Relaxed structures from a DFT study of W on Be's site in BeO (P63mc)

They can include metastable forms and reference structures, such as a clean host or a free molecule. Learned potentials proposed many of the starting structures, and made any amorphous part.

A periodic cell (Be51O52W, charge +2, net moment 2 μB), relaxed in DD-RSH-CAM with forces of up to 0.12 eV/Å left:
104
Lattice="6.7271 6.991 0 -2.6908 9.3213 0 4.0363 2.3303 8.741" pbc="T T T"
Be 1.426 4.003 0.035
Be 5.3 6.084 0.035
Be 0.012 6.212 0.007
Be 2.684 6.228 0.005
Be -1.283 8.414 0.037
Be 1.335 8.532 0.007
Be 3.889 8.556 0.037
Be 0.153 10.867 0.036
Be 2.718 10.882 0.007
Be 5.312 11.008 0.036
Be 1.338 13.176 0.007
Be 4.017 13.224 0.006
O 1.348 3.887 1.655
O 4.03 3.875 1.667
O 0.001 6.213 1.653
O 2.691 6.219 1.656
O 5.37 6.211 1.655
O -1.343 8.54 1.652
O 1.341 8.543 1.653
O 4.031 8.546 1.652
O 6.726 8.544 1.744
O 0.007 10.867 1.656
O 2.702 10.874 1.653
O 5.385 10.885 1.652
O 4.032 13.214 1.653
Be 2.686 3.098 2.183
Be 4.02 5.439 2.18
Be 1.344 5.454 2.195
Be 5.338 7.749 2.241
Be 0.01 7.758 2.201
Be 2.677 7.768 2.199
Be -1.309 10.069 2.241
Be 1.363 10.085 2.194
Be 4.038 10.102 2.2
Be 6.724 10.145 2.24
Be 2.702 12.421 2.171
Be 5.384 12.445 2.197
Be 4.036 14.755 2.197
O 1.344 5.442 3.83
O 4.034 5.427 3.85
O 0.001 7.766 3.839
O 2.688 7.769 3.834
O 5.373 7.762 3.849
O 8.08 7.759 3.85
O 1.347 10.093 3.83
O 4.038 10.096 3.834
O 6.726 10.109 3.849
O 2.685 12.43 3.847
O 5.384 12.431 3.833
O 4.039 14.759 3.83
O 2.697 3.108 3.85
Be 4.038 3.881 4.186
Be 1.33 3.902 4.361
Be 2.671 6.229 4.354
Be 5.4 6.216 4.36
Be 1.341 8.542 4.37
Be 4.029 8.545 4.375
Be 6.728 8.547 4.372
Be 0.006 10.852 4.361
Be 2.691 10.851 4.351
Be 5.372 10.882 4.375
Be 4.056 13.213 4.352
Be 6.728 13.21 4.37
Be 5.387 15.523 4.378
O 2.679 6.236 5.999
O 5.399 6.226 6.002
O 4.038 8.538 6.022
O 9.406 8.524 6.002
O 1.337 8.555 6.024
O 6.731 8.55 6.018
O 2.694 10.853 5.998
O 5.373 10.877 6.022
O 8.052 10.884 6.001
O 4.06 13.205 5.999
O 6.739 13.207 6.023
O 5.377 15.523 6.027
O 4.036 3.883 6.304
Be 4.037 5.571 6.455
Be 8.052 7.74 6.546
Be 2.676 7.799 6.546
Be 5.394 7.79 6.545
Be 9.301 10.033 6.456
Be 1.339 10.093 6.538
Be 4.048 10.076 6.545
Be 6.7 10.099 6.545
Be 2.806 12.36 6.453
Be 5.416 12.425 6.546
Be 8.073 12.439 6.539
Be 4.044 14.752 6.54
Be 6.728 14.758 6.553
O 6.701 5.404 8.217
O 4.04 5.724 8.154
O 8.035 7.709 8.211
O 2.661 7.825 8.209
O 5.406 7.803 8.206
O 9.161 9.951 8.153
O 4.054 10.059 8.205
O 6.682 10.1 8.205
O 2.941 12.285 8.154
O 5.449 12.424 8.209
O 8.115 12.419 8.214
O 6.726 14.759 8.216
O 8.058 17.13 8.215
W 4.032 3.882 8.485

A periodic cell (Be51O52W, charge +1, net moment 1 μB), relaxed in DD-RSH-CAM with forces of up to 0.27 eV/Å left:
104
Lattice="6.7271 6.991 0 -2.6908 9.3213 0 4.0363 2.3303 8.741" pbc="T T T"
Be 1.403 3.987 0.026
Be 5.288 6.094 0.031
Be 0.012 6.213 0.005
Be 2.683 6.225 0.006
Be -1.278 8.462 0.027
Be 1.329 8.539 0.005
Be 3.891 8.544 0.028
Be 0.134 10.859 0.027
Be 2.73 10.883 0.009
Be 5.357 10.989 0.025
Be 1.333 13.169 0.009
Be 4.021 13.231 0.01
O 1.353 3.887 1.657
O 4.033 3.875 1.664
O 0.003 6.214 1.653
O 2.694 6.217 1.659
O 5.365 6.207 1.657
O -1.34 8.54 1.652
O 1.341 8.545 1.654
O 4.027 8.544 1.651
O 0.01 10.871 1.658
O 2.704 10.878 1.656
O 5.386 10.888 1.651
O 4.031 13.214 1.656
O 6.725 8.542 1.783
Be 2.693 3.103 2.195
Be 1.345 5.446 2.192
Be 4.024 5.428 2.2
Be 0.007 7.763 2.198
Be 2.681 7.767 2.197
Be 5.363 7.76 2.231
Be -1.338 10.085 2.219
Be 1.357 10.092 2.192
Be 4.042 10.102 2.192
Be 6.723 10.111 2.217
Be 2.693 12.429 2.191
Be 5.385 12.441 2.194
Be 4.036 14.76 2.19
O 1.345 5.443 3.83
O 0.003 7.766 3.84
O 2.689 7.771 3.836
O 1.35 10.093 3.83
O 4.041 10.096 3.833
O 6.724 10.109 3.849
O 5.386 12.432 3.833
O 4.04 14.762 3.828
O 2.695 3.107 3.858
O 4.034 5.426 3.859
O 5.37 7.763 3.853
O 8.08 7.757 3.85
O 2.686 12.431 3.855
Be 4.036 3.88 4.349
Be 1.33 3.897 4.355
Be 2.679 6.224 4.359
Be 5.394 6.216 4.364
Be 1.343 8.544 4.371
Be 4.032 8.544 4.375
Be 6.728 8.547 4.368
Be 0.002 10.854 4.355
Be 2.694 10.86 4.354
Be 5.377 10.881 4.372
Be 4.052 13.212 4.353
Be 6.73 13.209 4.37
Be 5.385 15.528 4.374
O 2.678 6.239 6.001
O 5.406 6.229 6
O 4.039 8.54 6.024
O 9.404 8.515 5.994
O 1.34 8.556 6.024
O 6.731 8.551 6.021
O 2.696 10.849 5.998
O 5.371 10.879 6.022
O 8.042 10.887 5.994
O 4.068 13.208 5.994
O 6.742 13.209 6.023
O 5.38 15.522 6.024
O 4.034 3.88 6.159
Be 4.038 5.572 6.497
Be 8.053 7.738 6.548
Be 9.293 10.027 6.453
Be 1.339 10.102 6.545
Be 6.698 10.1 6.547
Be 2.81 12.36 6.489
Be 8.08 12.435 6.544
Be 4.045 14.751 6.545
Be 2.678 7.796 6.553
Be 5.396 7.786 6.55
Be 4.044 10.079 6.551
Be 5.415 12.43 6.55
Be 6.731 14.76 6.556
O 4.062 5.758 8.133
O 9.096 9.919 8.121
O 2.989 12.289 8.13
O 6.712 5.407 8.214
O 8.029 7.696 8.211
O 2.659 7.831 8.21
O 5.411 7.81 8.208
O 4.052 10.057 8.207
O 6.663 10.102 8.207
O 5.464 12.429 8.211
O 8.124 12.414 8.212
O 6.733 14.761 8.215
O 8.055 17.142 8.214
W 3.975 3.839 8.443

A periodic cell (Be51O52W), relaxed in DD-RSH-CAM with forces of up to 0.13 eV/Å left:
104
Lattice="6.7271 6.991 0 -2.6908 9.3213 0 4.0363 2.3303 8.741" pbc="T T T"
Be 1.383 3.986 0.027
Be 5.288 6.128 0.028
Be 0.012 6.208 0.003
Be 2.689 6.227 0.004
Be -1.275 8.463 0.026
Be 1.333 8.536 0.004
Be 3.927 8.524 0.026
Be 0.118 10.839 0.028
Be 2.734 10.877 0.009
Be 5.354 10.994 0.027
Be 1.325 13.167 0.009
Be 4.014 13.241 0.009
O 1.353 3.893 1.661
O 4.032 3.873 1.66
O 0.002 6.213 1.657
O 2.693 6.218 1.66
O 5.366 6.204 1.662
O -1.34 8.533 1.658
O 1.34 8.543 1.657
O 4.023 8.546 1.659
O 0.014 10.867 1.662
O 2.702 10.877 1.658
O 5.38 10.892 1.659
O 4.029 13.213 1.658
O 6.726 8.545 1.794
Be 2.69 3.101 2.194
Be 1.345 5.443 2.195
Be 4.027 5.43 2.2
Be 0.004 7.765 2.199
Be 2.686 7.768 2.197
Be 5.386 7.773 2.201
Be -1.354 10.098 2.201
Be 1.354 10.092 2.194
Be 4.043 10.099 2.19
Be 6.726 10.091 2.201
Be 2.69 12.429 2.193
Be 5.383 12.438 2.195
Be 4.032 14.763 2.188
O 2.687 3.102 3.845
O 1.345 5.443 3.833
O 4.032 5.432 3.847
O 0.002 7.765 3.844
O 2.686 7.773 3.838
O 1.349 10.093 3.832
O 4.043 10.095 3.834
O 2.692 12.427 3.843
O 5.386 12.432 3.836
O 4.038 14.762 3.83
O 5.368 7.762 3.851
O 8.08 7.755 3.851
O 6.724 10.112 3.851
Be 1.334 3.891 4.364
Be 4.033 3.879 4.378
Be 2.683 6.222 4.362
Be 5.387 6.218 4.364
Be 1.342 8.547 4.375
Be 4.036 8.541 4.374
Be 6.727 8.546 4.361
Be -0.002 10.86 4.364
Be 2.694 10.863 4.358
Be 5.381 10.879 4.373
Be 4.046 13.211 4.358
Be 6.731 13.206 4.374
Be 5.382 15.531 4.377
O 4.036 3.881 6.042
O 2.675 6.24 5.996
O 5.404 6.229 5.999
O 4.037 8.539 6.025
O 9.405 8.517 5.998
O 1.336 8.557 6.025
O 6.731 8.551 6.021
O 2.696 10.847 5.994
O 5.371 10.878 6.024
O 8.048 10.887 5.998
O 4.067 13.206 5.993
O 6.742 13.207 6.024
O 5.375 15.518 6.027
Be 4.037 5.545 6.524
Be 9.322 10.043 6.524
Be 2.785 12.373 6.519
Be 8.058 7.743 6.553
Be 2.676 7.792 6.556
Be 5.394 7.78 6.552
Be 1.337 10.114 6.55
Be 4.04 10.082 6.556
Be 6.709 10.102 6.552
Be 5.41 12.43 6.555
Be 8.09 12.428 6.551
Be 4.027 14.743 6.551
Be 6.726 14.758 6.557
O 4.038 5.836 8.129
O 9.067 9.895 8.128
O 3.038 12.23 8.125
O 6.699 5.398 8.216
O 8.025 7.687 8.212
O 2.645 7.845 8.212
O 5.419 7.818 8.209
O 4.061 10.04 8.209
O 6.663 10.104 8.208
O 5.474 12.428 8.212
O 8.12 12.42 8.214
O 6.728 14.759 8.214
O 8.055 17.135 8.215
W 4.035 3.882 8.352

A periodic cell (Be51O52W, charge -1, net moment 1 μB), relaxed in DD-RSH-CAM with forces of up to 0.36 eV/Å left:
104
Lattice="6.7271 6.991 0 -2.6908 9.3213 0 4.0363 2.3303 8.741" pbc="T T T"
Be 5.332 6.133 0.001
Be 0.02 6.207 0.002
Be 2.736 6.26 0.003
Be 1.323 13.163 0.006
Be 3.987 13.247 0.002
Be 1.423 4.044 0.073
Be 5.31 11.043 0.069
O -1.353 8.53 1.647
O 1.343 8.538 1.65
O 4.038 8.549 1.644
O -0.001 10.86 1.642
O 2.689 10.87 1.65
O 1.376 3.925 1.692
O 4.034 3.871 1.662
O 0.004 6.213 1.661
O 2.713 6.229 1.669
O 5.377 6.208 1.658
O 5.354 10.919 1.688
O 4.019 13.217 1.661
O 6.726 8.601 1.752
Be 2.69 3.095 2.192
Be 4.042 5.429 2.209
Be 1.361 5.462 2.21
Be -0.005 7.769 2.185
Be 2.702 7.775 2.187
Be 5.402 7.793 2.168
Be -1.375 10.113 2.161
Be 1.34 10.089 2.174
Be 4.038 10.096 2.185
Be 6.727 10.117 2.196
Be 2.688 12.42 2.191
Be 5.375 12.451 2.206
Be 4.026 14.767 2.188
O 2.678 3.079 3.826
O 1.355 5.451 3.846
O 8.062 7.744 3.826
O -0.004 7.76 3.835
O 2.695 7.771 3.833
O 5.376 7.762 3.838
O 1.344 10.078 3.813
O 4.048 10.082 3.827
O 6.724 10.117 3.85
O 2.704 12.401 3.824
O 5.388 12.434 3.842
O 4.028 14.753 3.834
O 4.036 5.412 3.866
Be 4.035 3.824 4.407
Be 1.344 3.886 4.362
Be 2.702 6.218 4.383
Be 5.376 6.214 4.379
Be 1.339 8.535 4.362
Be 4.045 8.534 4.372
Be 6.729 8.546 4.354
Be -0.014 10.837 4.351
Be 2.695 10.838 4.353
Be 5.383 10.875 4.374
Be 4.037 13.199 4.361
Be 6.733 13.204 4.383
Be 5.369 15.524 4.372
O 4.038 3.585 5.979
O 2.678 6.275 6.011
O 5.402 6.266 6.012
O 1.321 8.533 6.005
O 4.049 8.529 6.027
O 6.744 8.558 6.013
O 2.716 10.766 5.974
O 5.38 10.868 6.022
O 8.064 10.88 5.988
O 4.053 13.185 5.987
O 6.739 13.195 6.023
O 5.356 15.494 6.019
O 6.689 17.764 5.972
Be 9.348 9.996 6.493
Be 1.329 10.078 6.529
Be 2.76 12.316 6.491
Be 8.056 7.717 6.553
Be 2.662 7.811 6.564
Be 5.42 7.805 6.565
Be 4.05 10.064 6.561
Be 6.735 10.109 6.552
Be 5.397 12.422 6.554
Be 8.122 12.42 6.565
Be 3.986 14.724 6.564
Be 6.71 14.742 6.552
Be 4.037 5.74 6.71
O 9.145 9.841 8.091
O 2.961 12.158 8.087
W 4.037 4.121 8.208
O 6.699 5.412 8.219
O 8.038 7.679 8.213
O 2.606 7.893 8.214
O 5.476 7.878 8.217
O 4.075 10.03 8.211
O 6.71 10.13 8.204
O 5.431 12.424 8.205
O 8.094 12.452 8.213
O 6.709 14.749 8.21
O 8.045 17.088 8.191
O 4.038 6.084 8.257
Be 2.724 10.782 8.736
Be 5.383 10.865 8.732
Be 8.074 10.853 8.731
Be 4.048 13.144 8.732
Be 6.734 13.198 8.739

A periodic cell (Be51O52W, charge -2), relaxed in DD-RSH-CAM with forces of up to 0.17 eV/Å left:
104
Lattice="6.7271 6.991 0 -2.6908 9.3213 0 4.0363 2.3303 8.741" pbc="T T T"
Be -1.626 8.829 0.145
Be 5.691 6.522 0.159
W 0.007 1.558 0.481
O 4.014 3.85 1.639
O 1.342 3.888 1.649
O 0.013 6.186 1.641
O 2.682 6.207 1.638
O 1.347 8.527 1.645
O 2.715 10.87 1.638
O 5.387 10.896 1.649
O 4.026 13.194 1.645
O 3.977 8.541 1.657
O 0.073 10.851 1.661
O 5.325 6.109 1.751
O -1.292 8.425 1.755
Be 2.689 3.073 2.171
Be 1.357 5.443 2.155
Be 4.001 5.387 2.175
Be 0.031 7.719 2.187
Be 5.299 7.693 2.189
Be 2.672 7.759 2.167
Be -1.256 10.004 2.181
Be 1.38 10.077 2.168
Be 4.045 10.087 2.174
Be 2.683 12.42 2.16
Be 5.374 12.447 2.162
Be 4.032 14.731 2.221
O 6.718 8.676 2.317
Be 6.723 10.265 2.357
O 2.675 3.092 3.825
O 4.003 5.411 3.835
O 1.349 5.455 3.812
O 2.68 7.768 3.826
O 1.369 10.079 3.815
O 4.051 10.097 3.826
O 2.688 12.42 3.811
O 5.376 12.45 3.817
O 4.034 14.752 3.849
O 0.028 7.742 3.851
O 5.302 7.719 3.891
O 8.141 7.706 3.883
O 6.716 10.239 3.951
Be 6.725 8.54 4.249
Be 4.023 3.872 4.347
Be 2.68 6.223 4.348
Be 2.696 10.855 4.348
Be 4.04 13.215 4.345
Be 1.352 3.927 4.388
Be 5.364 6.198 4.365
Be 1.35 8.538 4.371
Be 4.023 8.536 4.384
Be 0.012 10.843 4.366
Be 5.357 10.917 4.414
Be 6.732 13.206 4.367
Be 5.403 15.515 4.384
O 4.037 3.89 5.967
O 2.669 6.24 5.972
O 5.401 6.217 5.983
O 4.023 8.548 6.017
O 9.426 8.528 5.976
O 1.34 8.55 6.014
O 6.723 8.562 5.976
O 2.686 10.852 5.961
O 5.359 10.899 6.031
O 8.061 10.915 5.982
O 4.064 13.219 5.952
O 6.727 13.21 6.01
O 5.389 15.521 6.014
Be 2.666 3.096 6.466
Be 4.036 5.473 6.482
Be 5.394 7.785 6.53
Be 6.721 10.101 6.534
Be 2.722 12.415 6.452
Be 8.073 12.442 6.537
Be 4.042 14.756 6.529
Be 2.684 7.787 6.551
Be 8.061 7.776 6.571
Be 1.34 10.116 6.562
Be 4.022 10.107 6.599
Be 5.38 12.438 6.557
Be 6.725 14.768 6.554
O 4.027 5.668 8.033
O 9.23 10.055 7.984
O 2.888 12.375 7.97
O 6.725 5.428 8.17
O 7.977 7.712 8.16
O 2.662 7.811 8.194
O 5.388 7.788 8.182
O 4.104 10.059 8.184
O 6.713 10.112 8.182
O 5.422 12.44 8.194
O 8.073 12.457 8.177
O 6.724 14.767 8.197
O 8.065 17.093 8.188
Be 5.38 6.238 8.663
Be 6.746 8.539 8.691
Be 4.043 8.579 8.706
Be 5.364 10.856 8.707
Be 8.077 10.869 8.68
Be 4.024 13.195 8.687
Be 6.735 13.214 8.721
Be 9.42 13.247 8.678
Be 5.363 15.563 8.702
Be 8.059 15.582 8.723

A periodic cell (Be51O52W, charge -3, net moment 1 μB), relaxed in DD-RSH-CAM:
104
Lattice="6.7271 6.991 0 -2.6908 9.3213 0 4.0363 2.3303 8.741" pbc="T T T"
Be 1.301 3.707 0.03
Be 5.692 6.48 0.147
Be -1.659 8.832 0.157
Be -0.442 11.018 0.155
W 0.016 1.55 0.349
O 4.042 8.526 1.631
O 2.74 10.854 1.648
O 5.402 10.89 1.638
O 4.04 3.85 1.659
O 0.024 6.189 1.654
O 2.707 6.21 1.656
O 1.371 8.519 1.654
O 0.12 10.863 1.75
O 4.037 13.189 1.655
O 1.388 3.936 1.75
O 5.346 6.129 1.769
O -1.284 8.427 1.761
Be -1.305 10.062 2.07
Be 2.71 3.083 2.217
Be 4.022 5.388 2.183
Be 1.372 5.457 2.184
Be 0.04 7.727 2.187
Be 2.7 7.756 2.157
Be 1.397 10.067 2.173
Be 4.073 10.079 2.163
Be 2.698 12.406 2.166
Be 5.396 12.436 2.163
Be 4.053 14.734 2.225
Be 5.344 7.694 2.273
O 6.632 8.628 2.257
Be 6.761 10.192 2.306
O 4.016 5.403 3.85
O 1.354 5.462 3.837
O 2.698 7.766 3.824
O 1.381 10.063 3.831
O 4.066 10.077 3.82
O 2.699 12.408 3.823
O 5.39 12.431 3.817
O 2.693 3.092 3.862
O 0.031 7.743 3.857
O 5.312 7.706 3.932
O 8.115 7.722 3.9
O 6.732 10.194 3.941
O 4.043 14.741 3.854
Be 6.739 8.528 4.316
Be 2.707 10.834 4.345
Be 1.351 3.917 4.386
Be 4.03 3.863 4.367
Be 2.685 6.221 4.351
Be 5.378 6.181 4.389
Be 1.356 8.529 4.372
Be 4.031 8.525 4.405
Be 0.008 10.829 4.363
Be 5.379 10.891 4.406
Be 4.058 13.201 4.351
Be 6.735 13.204 4.378
Be 5.404 15.526 4.382
O 2.694 10.824 5.947
O 4.075 13.202 5.948
O 4.032 3.878 5.986
O 2.661 6.238 5.961
O 5.409 6.193 5.995
O 1.342 8.533 6.013
O 4.025 8.527 6.03
O 6.724 8.539 6.007
O 5.362 10.872 6.017
O 8.051 10.904 5.983
O 6.732 13.203 6.008
O 5.395 15.507 6.019
O 6.739 17.829 5.98
Be 2.741 12.388 6.429
Be 2.642 3.07 6.472
Be 4.026 5.481 6.477
Be 6.709 10.082 6.548
Be 8.07 12.433 6.537
Be 5.393 7.748 6.587
Be 2.684 7.778 6.559
Be 8.069 7.751 6.593
Be 1.346 10.095 6.559
Be 4.032 10.089 6.609
Be 5.385 12.413 6.604
Be 4.052 14.728 6.557
Be 6.724 14.749 6.563
O 2.898 12.303 7.921
O 3.97 5.734 7.993
O 9.145 9.987 7.982
O 6.746 5.424 8.172
O 7.984 7.679 8.177
O 2.65 7.82 8.197
O 5.388 7.762 8.213
O 4.119 10.031 8.18
O 6.7 10.068 8.187
O 5.512 12.358 8.171
O 8.092 12.437 8.176
O 6.731 14.742 8.203
O 8.056 17.057 8.177
Be 6.734 8.495 8.7
Be 4.068 8.562 8.711
Be 8.019 10.84 8.654
Be 5.362 10.865 8.694
Be 6.718 13.175 8.714
Be 9.404 13.273 8.67
Be 5.36 15.526 8.711
Be 8.055 15.567 8.728

A periodic cell (Be51O52W, charge -4), relaxed in DD-RSH-CAM with forces of up to 0.18 eV/Å left:
104
Lattice="6.7271 6.991 0 -2.6908 9.3213 0 4.0363 2.3303 8.741" pbc="T T T"
Be 1.256 3.517 0.15
Be 5.679 6.489 0.181
Be -1.686 8.845 0.171
Be -0.464 11.02 0.186
W -0.028 1.571 0.305
O 4.043 8.541 1.612
O 5.399 10.891 1.615
O 0.027 6.196 1.658
O 2.718 6.231 1.662
O 1.369 8.523 1.657
O 2.738 10.854 1.651
O 1.36 13.156 1.669
O 4.049 13.178 1.66
O 1.465 3.988 1.786
O 5.339 6.06 1.783
O -1.293 8.429 1.763
O 0.114 10.857 1.761
Be -1.348 10.079 2.027
Be 5.425 7.658 2.1
Be 6.852 10.105 2.061
Be 2.728 3.083 2.237
Be 4.011 5.373 2.199
Be 1.385 5.481 2.195
Be 0.035 7.735 2.189
Be 2.715 7.767 2.158
Be 1.394 10.066 2.18
Be 4.088 10.079 2.161
Be 2.707 12.403 2.171
Be 5.411 12.42 2.166
Be 4.054 14.718 2.236
O 6.679 8.569 2.322
O 1.352 5.476 3.847
O 2.696 7.771 3.823
O 1.389 10.064 3.838
O 4.069 10.08 3.815
O 2.705 12.407 3.831
O 5.393 12.434 3.82
O 2.704 3.084 3.877
O 4.007 5.395 3.863
O 0.032 7.745 3.862
O 5.301 7.695 3.943
O 8.137 7.709 3.94
O 6.739 10.194 3.947
O 4.049 14.735 3.863
Be 6.73 8.539 4.188
Be 1.334 3.909 4.371
Be 4.03 3.86 4.381
Be 2.683 6.227 4.352
Be 5.381 6.196 4.39
Be 1.358 8.532 4.374
Be 4.048 8.519 4.394
Be 0.007 10.823 4.378
Be 2.716 10.832 4.351
Be 5.403 10.878 4.388
Be 4.063 13.2 4.362
Be 6.736 13.206 4.38
Be 5.404 15.53 4.397
O 4.032 3.878 6.001
O 5.413 6.195 5.999
O 2.656 6.251 5.955
O 1.336 8.539 6.016
O 4.016 8.538 6.026
O 6.728 8.545 6.021
O 2.691 10.83 5.955
O 5.358 10.877 6.015
O 8.053 10.914 5.98
O 4.072 13.201 5.959
O 6.729 13.208 6.012
O 5.391 15.5 6.035
O 6.742 17.831 5.994
Be 2.742 12.391 6.445
Be 2.628 3.07 6.474
Be 4.03 5.499 6.467
Be 6.705 10.075 6.536
Be 8.071 12.436 6.532
Be 2.685 7.79 6.558
Be 5.403 7.768 6.597
Be 8.048 7.759 6.596
Be 1.34 10.101 6.57
Be 4.032 10.092 6.61
Be 5.383 12.411 6.605
Be 4.041 14.734 6.578
Be 6.719 14.752 6.571
O 2.896 12.306 7.937
O 3.956 5.761 7.963
O 9.107 9.978 7.976
O 6.742 5.412 8.188
O 7.969 7.674 8.185
O 2.644 7.836 8.194
O 5.374 7.829 8.195
O 4.104 10.054 8.183
O 6.689 10.084 8.188
O 5.517 12.361 8.171
O 8.09 12.447 8.169
O 6.729 14.746 8.21
O 8.045 17.063 8.185
Be 6.714 8.498 8.69
Be 4.076 8.578 8.702
Be 8 10.845 8.651
Be 5.356 10.871 8.691
Be 6.718 13.179 8.716
Be 9.406 13.29 8.664
Be 5.342 15.526 8.72
Be 8.053 15.572 8.734

A periodic cell (Be51O52W, net moment 2 μB), relaxed in DD-RSH-CAM with forces of up to 0.24 eV/Å left:
104
Lattice="6.7271 6.991 0 -2.6908 9.3213 0 4.0363 2.3303 8.741" pbc="T T T"
Be 1.426 3.983 0.02
Be 5.305 6.088 0.019
Be 0.016 6.228 0.001
Be 2.693 6.222 0.005
Be -1.311 8.521 0.005
Be 1.321 8.545 0.002
Be 3.899 8.509 0.023
Be 0.088 10.864 0.012
Be 2.736 10.87 0.008
Be 5.404 10.986 0.018
Be 1.344 13.157 0.007
Be 4.031 13.223 0.003
O 1.365 3.897 1.667
O 4.04 3.867 1.668
O 0.004 6.218 1.655
O 2.7 6.218 1.663
O 5.366 6.197 1.662
O -1.349 8.546 1.651
O 1.337 8.548 1.657
O 4.015 8.541 1.655
O 0.012 10.877 1.662
O 2.709 10.876 1.658
O 5.391 10.896 1.655
O 4.034 13.211 1.659
O 6.704 8.555 1.806
Be 2.695 3.102 2.198
Be 1.349 5.447 2.191
Be 4.031 5.424 2.202
Be -0.004 7.773 2.188
Be 2.679 7.768 2.198
Be 5.367 7.765 2.218
Be -1.357 10.102 2.192
Be 1.352 10.096 2.187
Be 4.048 10.1 2.186
Be 6.727 10.107 2.209
Be 2.696 12.427 2.197
Be 5.387 12.442 2.193
Be 4.036 14.764 2.184
O 1.347 5.445 3.834
O 0.002 7.766 3.837
O 2.688 7.771 3.839
O 8.076 7.758 3.845
O 1.352 10.093 3.828
O 4.041 10.098 3.834
O 5.386 12.434 3.837
O 4.04 14.759 3.827
O 2.694 3.105 3.861
O 4.035 5.424 3.861
O 5.367 7.763 3.858
O 6.725 10.113 3.853
O 2.686 12.431 3.858
Be 1.331 3.896 4.358
Be 4.031 3.879 4.389
Be 2.686 6.223 4.362
Be 5.395 6.217 4.364
Be 1.343 8.544 4.368
Be 4.034 8.545 4.376
Be 6.729 8.546 4.364
Be -0.001 10.85 4.354
Be 2.692 10.865 4.364
Be 5.378 10.881 4.372
Be 4.048 13.213 4.364
Be 6.732 13.209 4.371
Be 5.384 15.531 4.367
O 2.683 6.242 6
O 5.42 6.237 5.992
O 1.343 8.548 6.016
O 4.039 8.543 6.025
O 9.402 8.497 5.983
O 6.736 8.552 6.022
O 2.691 10.852 6.003
O 5.367 10.881 6.02
O 8.035 10.883 5.99
O 4.068 13.211 5.996
O 6.748 13.202 6.024
O 5.389 15.514 6.015
O 4.022 3.883 6.133
Be 4.051 5.581 6.519
Be 9.268 10.005 6.484
Be 2.791 12.376 6.539
Be 8.058 7.726 6.555
Be 2.682 7.794 6.556
Be 5.401 7.79 6.559
Be 1.339 10.095 6.551
Be 4.036 10.088 6.561
Be 6.693 10.102 6.551
Be 5.411 12.432 6.56
Be 8.097 12.423 6.552
Be 4.049 14.751 6.551
Be 6.737 14.751 6.556
O 4.125 5.851 8.121
O 8.998 9.81 8.095
O 3.007 12.297 8.131
O 6.741 5.419 8.207
O 8.026 7.661 8.211
O 2.666 7.832 8.208
O 5.428 7.836 8.211
O 4.047 10.066 8.206
O 6.646 10.104 8.206
O 5.467 12.432 8.213
O 8.149 12.398 8.213
O 6.747 14.742 8.212
O 8.055 17.091 8.201
W 3.875 3.892 8.408

A periodic cell (Be51O52W, charge -4, net moment 2 μB), relaxed in DD-RSH-CAM with forces of up to 0.22 eV/Å left:
104
Lattice="6.7271 6.991 0 -2.6908 9.3213 0 4.0363 2.3303 8.741" pbc="T T T"
Be 1.297 3.488 0.102
Be 5.724 6.474 0.122
Be -1.639 8.835 0.123
Be -0.427 10.989 0.133
W 0.013 1.543 0.212
O 4.04 3.863 1.664
O 0.021 6.196 1.667
O 2.701 6.211 1.669
O 1.357 8.52 1.667
O 4.003 8.529 1.684
O 2.733 10.86 1.657
O 5.381 10.918 1.683
O 4.029 13.199 1.661
O 1.383 3.919 1.761
O 5.353 6.163 1.753
O -1.293 8.433 1.764
O 0.122 10.869 1.762
Be -1.376 10.106 1.891
Be 2.707 3.077 2.223
Be 1.363 5.443 2.169
Be 4.028 5.408 2.172
Be 0.024 7.74 2.19
Be 2.684 7.757 2.171
O 6.642 8.59 2.209
Be 1.382 10.067 2.179
Be 4.067 10.084 2.176
Be 2.693 12.413 2.164
Be 5.393 12.446 2.172
Be 4.054 14.756 2.216
Be 5.339 7.738 2.269
Be 6.734 10.145 2.269
O 4.02 5.41 3.849
O 1.349 5.46 3.834
O 2.687 7.763 3.836
O 1.374 10.06 3.834
O 4.06 10.082 3.833
O 2.695 12.411 3.824
O 5.391 12.439 3.827
O 4.037 14.75 3.848
O 2.694 3.098 3.871
O 0.024 7.747 3.863
O 5.309 7.723 3.934
O 6.725 10.177 3.933
O 8.097 7.735 3.97
Be 6.746 8.528 4.341
Be 2.699 10.83 4.341
Be 4.06 13.213 4.343
Be 1.339 3.911 4.378
Be 4.029 3.868 4.372
Be 2.68 6.22 4.35
Be 5.383 6.198 4.385
Be 1.35 8.527 4.377
Be 4.026 8.527 4.414
Be -0.01 10.824 4.367
Be 5.383 10.888 4.406
Be 6.734 13.208 4.379
Be 5.398 15.547 4.385
O 2.69 10.811 5.93
O 4.085 13.214 5.927
O 4.037 3.883 5.997
O 2.658 6.235 5.954
O 5.422 6.201 5.985
O 1.343 8.524 6.012
O 4.016 8.528 6.035
O 6.723 8.557 6.026
O 5.36 10.877 6.022
O 8.049 10.909 5.979
O 6.732 13.206 6.008
O 5.4 15.503 6.026
O 6.752 17.829 5.984
Be 2.768 12.376 6.409
Be 2.63 3.062 6.476
Be 4.037 5.506 6.475
Be 8.069 12.435 6.546
Be 2.685 7.768 6.582
Be 5.395 7.762 6.611
Be 8.069 7.754 6.594
Be 1.347 10.084 6.555
Be 4.028 10.09 6.621
Be 6.713 10.092 6.576
Be 5.383 12.417 6.612
Be 4.06 14.735 6.561
Be 6.726 14.748 6.571
O 3.008 12.245 7.864
O 3.994 5.791 7.968
O 9.092 9.939 7.971
O 6.781 5.416 8.163
O 7.976 7.674 8.174
O 2.652 7.808 8.214
O 5.398 7.837 8.192
O 4.118 10.029 8.19
O 6.704 10.095 8.209
O 5.527 12.359 8.176
O 8.087 12.447 8.175
O 6.735 14.741 8.209
O 8.061 17.028 8.161
Be 6.729 8.51 8.695
Be 4.081 8.554 8.711
Be 5.366 10.865 8.701
Be 8.068 10.858 8.703
Be 6.726 13.176 8.717
Be 9.429 13.213 8.712
Be 5.359 15.531 8.708
Be 8.066 15.552 8.728
